Q: What does PBE+U give for MnZnBa3O6 (R-3c)?
A: The largest spin moment on one atom is 3.150 μB.

Q: What does GGA-PBEsol give for CaMnAsBi (I4/mmm) (+3% biaxial strain in the (001) plane)?
A: The largest spin moment on one atom is 3.522 μB.

Q: What does LDA (VWN) give for silver chromium disulfide (AgCrS2) (R3m) (+2% biaxial strain in the (0001) plane)?
A: The largest spin moment on one atom is 2.725 μB.
When AgCrS2 (R3m) is measured, the ordered moment is 2.66 μB (for Cr, at 1.5 K, by neutron diffraction, on a powder).

Task: estimate the PBE+U result for Co3Fe9O16 (P-4m2).
Answer: largest spin moment on one atom 4.280 μB

Q: What does PBE+U give for BaGdGa (Pnma)?
A: The largest spin moment on one atom is 7.020 μB.

Task: estimate the r²SCAN result for Hg2Fe2Nb2O9 (P-3c1).
Answer: largest spin moment on one atom 4.080 μB

Task: estimate the HSE result for VZrN2 (Pmm2).
Answer: largest spin moment on one atom 0.879 μB

Q: What does r²SCAN give for Ni4Dy3YSb4 (P-43m) (at 12 GPa)?
A: The largest spin moment on one atom is 4.926 μB.

Task: estimate the HSE result for LaFe3B4O12 (R32) (-0.75% biaxial strain in the (0001) plane) (remark: not the ground state).
Answer: largest spin moment on one atom 4.285 μB

Q: What does GGA-PBEsol give for FeNdLaO4 (I4mm)?
A: The largest spin moment on one atom is 2.753 μB.

Q: What does PBE+U give for KFe3F10 (Pma2)?
A: The largest spin moment on one atom is 4.430 μB.

Q: What does HSE give for Ba2TiFeO6 (P4/mmm) (on the lattice of Sr2TiFeO6)?
A: The largest spin moment on one atom is 3.377 μB.